rhombohedral Al4Ca2O9Sr [R32, No. 155]; G0W0+BSE; binding energy of the lowest direct exciton: 0.800 eV; refractive index at 589 nm with excitons: 1.849
rhombohedral Al6As3GaP4 [R3m, No. 160], (0001) in-plane biaxial strain of -1.6%; HSE06 hybrid DFT; calculated smallest direct gap: 2.837 eV; energy relative to the unstrained cell: 6.823 meV/atom; mean in-plane stress, positive in tension: -3.188 GPa
orthorhombic SO2Cl2 (sulfuryl chloride) [Fdd2, No. 43], under an applied pressure of 1 GPa; HLE17 (remark: doubtful); electron effective mass: 2.06 m_e
monoclinic C8H2Cl4O4 [C2/m, No. 12], under an applied pressure of 3 GPa; BEEF-vdW; volume: 13.3 Å³/atom
Ru (ruthenium); LAK; volume: 14.0 Å³/atom [expt.: volume 13.55 Å³/atom (diffraction)]
orthorhombic Ag2O4U [Cmmm, No. 65]; r²SCAN+D3(BJ) (remark: without LO-TO splitting); highest zone-center phonon: 621 cm-1
rhombohedral AlNaS2 [R-3m, No. 166]; mBJ; calculated smallest direct gap: 3.814 eV
trigonal NiPd2Si2 [P3m1, No. 156]; GAM (remark: doubtful: it relaxed to a cell whose proportions differ from the given one's by over 8%); volume: 15.5 Å³/atom
trigonal C3MoSiTi [P3m1, No. 156]; RPA@PBEsol (remark: doubtful: it includes the strain energy of another functional's geometry); formation energy: 0.16 eV/atom
monoclinic Bi2PTe3 [Cm, No. 8]; rVV10; formation energy: -0.01 eV/atom
Pb2Sn2HgS5 [Cm], +1.5% biaxial strain in the (001) plane, other dimensions held; HSE06 hybrid DFT; mean distance to the nearest neighbour: 2.644 Å; shortest distance from S to its first shell of neighbours: 2.370 Å; longest distance from S to its first shell of neighbours: 3.252 Å
tetragonal Fe2MnNi5Pt2 [P4/mmm, No. 123], uniaxial [100] strain of +1%; DFT (PBEsol); magnetic moment: 1.18 μB/atom
monoclinic C7H8Cl2O4 [C2, No. 5]; DFT-LDA; electron effective mass: 5.02 m_e
tetragonal Al3Au4La [P4/mmm, No. 123]; DFT-LDA; density of states within about 0.2 eV of the Fermi level: 0.544 states/eV per atom
monoclinic SSe2 [P2_1, No. 4], under an applied pressure of 8 GPa; r²SCAN+D3(BJ); calculated smallest direct gap: 1.516 eV
orthorhombic AgAu4Ga [Cmmm, No. 65]; MS-PBEl; volume: 16.8 Å³/atom
tetragonal CuN2Na5 [I4/mmm, No. 139]; DFT-LDA; calculated band gap: 0.00 eV
Nb3Sb2 [R-3m], at 1 GPa; DFT (PBEsol); volume: 20.6 Å³/atom
monoclinic AsBa2BiZn [P2_1/m, No. 11], (010) in-plane biaxial strain of -1%; HSE06 hybrid DFT; volume: 35.9 Å³/atom
tetragonal Ag4AlSc5 [P4/mmm, No. 123]; r2SCAN meta-GGA; bulk modulus: 87 GPa
tetragonal GaIn2PtZr4 [P4mm, No. 99]; r2SCAN meta-GGA; density of states within about 0.4 eV of the Fermi level: 0.679 states/eV per atom; energy relative to the I4/mmm order: -15.57 meV/atom
orthorhombic NiSeO3 (nickel selenite) [Pnma, No. 62], (001) in-plane biaxial strain of -3%; HSE06 hybrid DFT (remark: not the ground state); calculated band gap: 4.13 eV
trigonal HfS10Ti4 [P-3m1, No. 164], (0001) in-plane biaxial strain of -3%; HSE06+D3(BJ) (remark: doubtful); calculated smallest direct gap: 1.141 eV
YAuPb [P63/mmc]; r2SCAN meta-GGA; density: 11.07 g/cm³; mean distance to the nearest neighbour: 2.952 Å; lattice constant a: 4.782 Å; lattice constant c: 7.467 Å; mean distance from the Au site to its 3 nearest neighbours: 2.761 Å